Calculated properties

## Ca6P3Br2Cl in P31m
PBEsol results
heat of formation: -1.6 eV per atom

## Bi3InO4Se2 in Amm2
MACE-MPA-0 (machine-learned potential) results
heat of formation: -1.1 eV per atom

## Sr2HfFeO6 in Fm-3m, (001) in-plane biaxial strain of +0.8%
r2SCAN results
remark: doubtful
D(E) averaged from about 0.2 eV below to about 0.2 eV above E_F: 0.431 states/eV per atom
spin polarisation near the Fermi level: -36.64 %
largest atomic spin magnetic moment: 2.421 μ_B
strain-induced change in total energy: 9.159 meV per atom

## Sc2YN3 in P-3m1
PET-OMAD-S (machine-learned potential) results
frequency of the lowest Γ-point optical mode (negative values denote imaginary frequencies): 152.1 cm^-1

## TiMo2PtS8 in P3m1, +2% biaxial strain in the (0001) plane, other dimensions held
optB88-vdW results
D(E) averaged from about 0.4 eV below to about 0.4 eV above E_F: 0.314 states/eV per atom

## CSi2 in P-3m1
PBEsol results
cell parameter a: 3.196 Å
unit-cell parameter c: 8.634 Å
mass per unit volume: 2.965 g/cm³
average nearest-neighbor distance: 1.908 Å
shortest center-to-vertex distance in the C coordination polyhedron: 1.892 Å
maximum first-shell bond length around carbon: 1.940 Å

## Ti2CN in Pmmm, atomic ordering with P4/mmm symmetry
AM05 results
D(E) averaged from about 0.4 eV below to about 0.4 eV above E_F: 0.306 states/eV per atom

## Ta2Nb2ZrWN6 in P-6
r2SCAN+rVV10 results
calculated band gap: 0.0 eV

## BaAg2ZrTe4 in Cmm2
PBE results
cell parameter a: 8.818 Å
b-axis lattice constant: 10.61 Å
unit-cell parameter c: 6.083 Å
mass per unit volume: 5.569 g/cm³
average nearest-neighbor distance: 2.847 Å

## TiNbCN in R3m
PBEsol results
D(E) averaged from about 0.2 eV below to about 0.2 eV above E_F: 0.349 states/eV per atom
average v_F: 6.195 10⁵ m/s

## bcc Pd
optB86b-vdW results
atomic volume: 15 Å3/atom
observed: Pd (Fm-3m): volume = 14.71 Å³/atom (diffraction)

## anatase TiO2
PBEsol results
calculated band gap: 2.1 eV
observed: band gap = 3.2 eV (anatase, bulk)

## NiGe in F-43m
PBE results
heat of formation: 0.3 eV per atom

## Ga3AlSb3As in R3m
MACE-MPA-0 (machine-learned potential) results
C44: 22.81 GPa
Poisson's ratio (Voigt–Reuss–Hill average): 0.283
empirical-model Hv: 3.897 GPa
longitudinal wave speed c_L in a polycrystal: 4.145 km s⁻¹
v_t (polycrystal): 2.281 km s⁻¹
Debye temperature from elastic constants: 248.4 K

## Sr2SnZrO6 in Fm-3m
r2SCAN results
calculated smallest valence-to-conduction band gap at the same k-point: 5.013 eV

## Tl3AsS3 in R3m, shear strain of +2.25% between the [0001] and [11-20] directions
B3LYP results
calculated smallest valence-to-conduction band gap at the same k-point: 1.860 eV

## ZrPtS2Se2, atomically thin sheet, +0.75% in-plane biaxial strain
HSE06@PBE results
calculated smallest valence-to-conduction band gap at the same k-point: 1.804 eV

## L12 FeNi3
rSCAN results
net spin moment: 1.3 μ_B/atom
observed: saturation moment per atom = 1.22 μB (single crystal, 300 K, atomically ordered, volume magnetization)

## Y2GeSiO7 in Cm
revPBE results
calculated smallest valence-to-conduction band gap at the same k-point: 4.745 eV

## HfZrO4 in I41/a, -1% uniaxial strain along [001]
PBE results
cell parameter a: 5.104 Å
unit-cell parameter c: 10.40 Å
mass per unit volume: 8.176 g/cm³
average nearest-neighbor distance: 2.069 Å
shortest center-to-vertex distance in the O coordination polyhedron: 2.066 Å
maximum first-shell bond length around oxygen: 2.085 Å

## tetragonal BaTiO3 in P4mm
PBE results
electron band mass: 0.66 m_e
observed: electron mass = 6.5 m_e

## VPt2Se6 in P-3m1
PBE+D3(BJ) results
D(E) averaged from about 0.2 eV below to about 0.2 eV above E_F: 0.408 states/eV per atom
spin polarisation near the Fermi level: 66.34 %
largest atomic spin magnetic moment: 1.496 μ_B

## wurtzite AlAs in P6_3mc
PBEsol results
calculated band gap: 1.6 eV
observed: AlAs (F-43m): band gap = 2.17 eV (indirect, approximate)

## Ba3Ni4Ge12Si4 in I4/mmm
PBE results
atomic volume: 20 Å3/atom